{"formula": "Mg2MnO3", "sg": "P-3m1, no. 164", "xc": "r2SCANh", "magnetic moment [μB/atom]": 0.00}
{"formula": "NaTlF2", "sg": "R-3m, no. 166", "xc": "DFT-r2SCAN", "magnetic moment [μB/atom]": 0.00}
{"formula": "Cd3CoO5", "sg": "P4/nmm, no. 129", "xc": "r2SCAN+U", "magnetic moment [μB/atom]": 0.00}
{"formula": "pyrite-type rhodium ditelluride", "xc": "r2SCAN+rVV10", "magnetic moment [μB/atom]": 0.00}
{"formula": "LiBeBO3", "sg": "Cc, no. 9", "xc": "DFT-r2SCAN", "magnetic moment [μB/atom]": 0.00}
{"formula": "NaSr2O", "sg": "Cmme, no. 67", "xc": "DFT-r2SCAN", "magnetic moment [μB/atom]": 0.00}
{"formula": "Pb4IF7", "sg": "Cmcm", "xc": "DFT-r2SCAN", "magnetic moment [μB/atom]": 0.00}
{"formula": "Mn3Co20B6", "sg": "Fm-3m, no. 225", "experiment": "Mn3Co20B6 (alloy, Fm-3m): saturation moment per atom 0.6931 μB (6 K, SQUID magnetometry)", "xc": "DFT-r2SCAN", "magnetic moment [μB/atom]": 1.30}
{"formula": "Sr5Ni2Fe2O11", "sg": "I4/mmm", "xc": "r2SCAN+U", "magnetic moment [μB/atom]": 0.00}
{"formula": "RbYSc2Se5", "sg": "P21/m", "xc": "r2SCAN+rVV10", "magnetic moment [μB/atom]": 0.00}
{"formula": "LiScS2", "sg": "I-42d, no. 122", "xc": "DFT-HSE06", "magnetic moment [μB/atom]": 0.00}
{"formula": "FeBe4Si", "sg": "F-43m, no. 216", "xc": "DFT-r2SCAN", "magnetic moment [μB/atom]": 0.00}